H₂HgF₄ (space group C2/m)
functional: LDA
remark: doubtful: it includes the strain energy of another functional's geometry
enthalpy of formation: -1.73 eV atom⁻¹

ordered HgSe₀.₂₅Te₀.₇₅ (space group P3m1)
functional: r2SCAN+D3(BJ)
enthalpy of formation: -0.17 eV atom⁻¹

AlB₄N₅ (space group I4̄m2)
functional: PET-MAD-S 1.6 (machine-learned potential)
average volume per atom: 6.7 Å³/atom

ordered InAs₀.₄Sb₀.₆ (space group Imm2)
functional: PBEsol
lowest zone-center optical phonon frequency (negative if imaginary): 35.04 cm-1
directionally averaged lattice thermal conductivity κL at room temperature: 8.908 W/m-K
average lattice thermal conductivity of the isotopically pure crystal at room temperature: 8.926 W/m-K

SrCaMgAsSb (space group Cmc2₁)
functional: PBEsol
G_VRH: 24.53 GPa
E_VRH: 61.11 GPa
Poisson's ratio (Voigt–Reuss–Hill average): 0.245
isotropic aggregate VP: 4.252 km/s
transverse acoustic velocity vT in polycrystalline form: 2.469 km/s

YTlSTe (space group R3m)
functional: HSE06
C13: 13.21 GPa
C33: 39.29 GPa
C44: 8.63 GPa
Poisson's ratio (Voigt–Reuss–Hill average): 0.279
isotropic aggregate VP: 2.796 km/s
transverse acoustic velocity vT in polycrystalline form: 1.547 km/s

ScIn₂S₄Br (space group C2/m)
functional: r2SCAN
electron band mass: 0.53 m_0

Ti₂MoNi (space group Fm3̄m), in the unit cell of Ti₂MoAl
functional: v2-sregTM
near-Fermi-level density of states (DOS, window half-width ≈ 0.2 eV): 0.584 states/eV per atom
average Fermi velocity: 3.041 10⁵ m/s
maximum atom-resolved spin moment: 0.001 μB

TaNbRh4Al6 (space group I4/mmm)
functional: optB86b-vdW
near-Fermi-level density of states (DOS, window half-width ≈ 0.4 eV): 0.377 states/eV per atom
ΔE_mix vs. P4/mmm NbRh₂Al₃ and P4/mmm TaRh₂Al₃: 1.949 meV per atom

BaAsO3 (space group Fm-3m)
functional: vdW-DF2
remark: doubtful: the gap is so narrow that the bands may be inverted
electron band mass: 0.23 m_0

Zr2SiGe (space group Pmn21)
functional: TM
near-Fermi-level density of states (DOS, window half-width ≈ 0.4 eV): 0.310 states/eV per atom

ScBrI2 (space group Cm)
functional: rVV10
remark: doubtful
hole eff. mass (directional harmonic avg.): 1.889 m_0

In₂B₅P₃As₄ (space group R3m)
functional: PET-OMAD-S (machine-learned potential)
enthalpy of formation: 0.02 eV atom⁻¹

ordered Hf₀.₇₅Zr₀.₂₅S₂ (space group C2/m)
functional: r2SCAN
average distance from the S site to its 3 nearest neighbors: 2.544 Å

Ga (gallium) (space group Cmcm)
functional: LDA+SOC
near-Fermi-level density of states (DOS, window half-width ≈ 0.2 eV): 0.356 states/eV per atom
average Fermi velocity: 13.82 10⁵ m/s

ordered Zr₀.₇₅Ti₀.₂₅S₂ (space group R3̄m)
functional: PBEsol
average volume per atom: 21.7 Å³/atom

Pb₂O₃ (lead sesquioxide) (space group P2₁/c), ε_[100] = +1%, uniaxial
functional: PBEsol
average volume per atom: 15.5 Å³/atom
measured: unstrained Pb2O3 (P21/c): volume = 15.28 Å³/atom (diffraction)

Si₂N₂O (disilicon dinitride oxide) (space group Cmc2₁), under biaxial strain of +0.8% in the (100) plane
functional: HSE06
calculated minimum vertical band gap: 6.516 eV

Hf₂ZrNbN₄ (space group P3m1)
functional: PBEsol
bulk modulus: 288 GPa

Ba₂YAg₅S₆ (space group C2/m)
functional: r2SCAN
average volume per atom: 23.3 Å³/atom

LuMoO₄F (space group P1̄)
functional: HSE06
theoretical density: 5.270 g/cm³
mean nearest-neighbour (NN) spacing: 1.870 Å
unit-cell edge length a: 5.738 Å
b lattice parameter: 6.014 Å
c lattice constant: 7.045 Å
average distance from the F site to its 2 nearest neighbors: 2.174 Å

Li6YLuAs4 (space group C2/m), +3% biaxial strain in the (100) plane
functional: DD-RSH-CAM+SOC
calculated minimum vertical band gap: 0.606 eV

beta-nickel monoaluminide, ε_[110] = +2%, uniaxial
functional: HSE06
near-Fermi-level density of states (DOS, window half-width ≈ 0.2 eV): 0.305 states/eV per atom
average Fermi velocity: 9.476 10⁵ m/s
ΔE vs. the undeformed cell: 2.442 meV per atom
uniaxial tensile stress (negative in compression): 2.728 GPa

Mg2HgZnS4 (space group R3m)
functional: PET-MAD-S 1.6+D3(BJ) (machine-learned potential)
G_VRH: 19.20 GPa
E_VRH: 52.25 GPa
C11: 92.17 GPa
C12: 47.17 GPa
C13: 44.58 GPa
C33: 108.0 GPa